Calculated properties

crystal; symmetry; case; lab value; theory; remark; result
Ti2MnOs; No. 225; -; -; DFT-PBE; doubtful; "spin polarization P close to the Fermi level -39.92 %; largest local magnetic moment (spin contribution) 0.832 μB"
CeNiAs; P63/mmc; -; -; DFT-PBEsol; -; theoretical electronic band gap 0.0 eV
AgAlSeS; No. 24; -; -; HSE03; -; theoretical electronic band gap 2.5 eV
Ta3VO10; No. 81; neutral Ta vacancy (4-fold site), periodic cell with 28 atoms; -; DFT-PBEsol; -; "mean outward displacement of first-shell atoms from the defect site -0.339 Å; greatest distance moved by any host atom 0.994 Å"
(100)-oriented Ga3SbS4 surface; No. 139; 5.4 Å thick film; -; MACE-MPA-0 (machine-learned potential); -; specific surface energy 0.0 J/m^2
Al2InGa3N6; No. 157; -; -; DFT-PBE; -; directionally averaged hole effective mass (harmonic mean) 0.503 m0
NbCrAlC; No. 187; -; -; DFT-PBEsol; -; "a 2.976 Å; cell length c 13.17 Å; ρ 6.046 g/cm3; average nearest-neighbor distance ⟨d_NN⟩ 2.212 Å; smallest interatomic separation 1.961 Å"
Ag2PdP2O7; C2/c; F substituting for O (site 2 of 4), 1 in 14; -; revPBE; doubtful: it includes the strain energy of another functional's geometry; ΔE_sub 1.0 eV
Mg3Zn4CdS8; Pm; -; -; DFT-PBE; doubtful: it includes the strain energy of another functional's geometry; ΔH_f -1.0 eV per atom
NbNiAl2; No. 119; Al-site Sn (site 1 of 2), 1/18 substitution; -; DFT-PBE; -; "a 3.815 Å; cell length c 8.273 Å; average of the 12 shortest interatomic distances from the doping site 2.840 Å; change in average atomic volume 1.506 %"
(11-20)-oriented Ga4AlP5 surface; No. 160; 3.9 Å thick film; -; HSE03; -; CBM depth below vacuum 3.6 eV
Ba2HfZrO6; No. 123; O-site F (next to 1 Hf and 1 Zr), 8.33% F doping; -; DFT-PBEsol; doubtful; "total magnetization of the cell 0.288 μB; largest local magnetic moment (spin contribution) 0.032 μB"
InCu7O4; No. 12; neutral Cu vacancy (site 3 of 4), 24-atom simulation cell, with respect to the elemental phases; -; PET-MAD-S 1.6 (machine-learned potential); -; formation energy E_f 0.4 eV
In3As2Sb; No. 1; -; -; DFT-HSE06; -; theoretical gap between the highest occupied and lowest unoccupied levels 0.016 eV
PbSbAsO6; No. 149; -; -; HSE06@PBE; -; theoretical electronic band gap 3.1 eV
KMgAs; No. 129; neutral As vacancy, periodic cell with 24 atoms; -; DFT-PBE; -; "theoretical largest spacing between adjacent energy levels near the Fermi level 0.683 eV; theoretical gap between the highest occupied and lowest unoccupied levels 0.000 eV"
ZrWCB; R3m; neutral W interstitial, 28-atom cell; -; DFT-PBE; -; greatest distance moved by any host atom 1.788 Å
InTe; No. 160; atomically thin sheet, 3-layer stack; -; DFT-r2SCAN; -; directionally averaged hole effective mass (harmonic mean) 0.900 m0
Hf4Al3; No. 65; Al-site Cd, 1/12 substitution; -; MACE-MPA-0 (machine-learned potential); -; ΔE_sub 1.0 eV
monoclinic WO3; P21/c; neutral O vacancy (site 2 of 6), 32-atom cell; -; DFT-PBE; -; greatest distance moved by any host atom 0.379 Å
LuScSi2O7; No. 5; neutral Si vacancy, periodic cell with 33 atoms; -; HSE06+D3(BJ); -; "theoretical largest spacing between adjacent energy levels near the Fermi level 3.233 eV; theoretical gap between the highest occupied and lowest unoccupied levels 2.329 eV; total magnetization of the cell 4 μB; largest local magnetic moment (spin contribution) 0.857 μB"
CrSBr; No. 59; -; optical gap 1.34 eV (295 K, exciton resonance from polarised reflectance); DFT-HSE06; -; theoretical electronic band gap 1.8 eV
(010)-oriented LaLuY2O6 surface; No. 8; 3.6 Å thick film; -; DFT-r2SCAN; -; valence band maximum below the vacuum level 4.8 eV
In5GaTe2Se4; No. 8; atomically thin sheet, 1 monolayer; -; PBE+D3(BJ); -; theoretical minimum direct band gap 1.083 eV
Mg2H2O3; No. 164; atomically thin sheet, 1 monolayer; -; PBE0@PBE; -; theoretical electronic band gap 4.9 eV
orthorhombic MgGeN2; Pna21; C substituting for N (site 1 of 2), 1 in 16; -; DFT-PBEsol; -; "a 5.551 Å; unit cell dimension b 6.647 Å; cell length c 5.170 Å; average of the 4 shortest interatomic distances from the doping site 2.061 Å; change in average atomic volume 1.099 %"
WVS2Te2; No. 156; Te-site Bi (next to 3 V), 1/8 substitution; -; PET-OMat-S (machine-learned potential); doubtful: it includes the strain energy of another functional's geometry; ΔE_sub 0.8 eV
Ga3As2P; No. 119; neutral As on the P site, 30-atom simulation cell, with respect to the elemental phases; -; DFT-PBEsol; doubtful: it includes the strain energy of another functional's geometry; formation energy E_f 0.1 eV
InGaAs2; No. 5; -; -; MACE-MPA-0 (machine-learned potential); -; ΔH_f -0.3 eV per atom
(100)-oriented MgSiO3 surface; No. 12; 10.4 Å thick film; -; DFT-PBE; -; CBM depth below vacuum 3.5 eV
Al2AsSb; P1; neutral Al vacancy (site 1 of 6), 24-atom cell, from the pure elements; -; DFT-PBE; doubtful; formation energy E_f 2.7 eV
Ge3Si3N8; No. 6; Ge-site Ga (site 2 of 3), 1/6 substitution; -; DFT-PBEsol; doubtful: the moment doesn't fit the electron count, so bands are partly filled on this k-mesh; "total magnetization of the cell 0.704 μB; largest local magnetic moment (spin contribution) 0.169 μB"